formula	space group	system	theory	remark	result	experimental value
cubic perovskite TiCaO3	-	at 6 gigapascals	PBE	-	electron effective mass m* 0.53 m_0	-
CaCuO2	P4/mmm	-	MACE-MPA-0 (machine-learned potential)	without LO-TO splitting	highest phonon wavenumber at q = 0 (without LO–TO splitting) 565 cm⁻¹	CaCuO2 (infinite-layer, P4/mmm): highest zone-centre phonon 573 cm⁻¹ (film, 300 K, infrared reflectivity)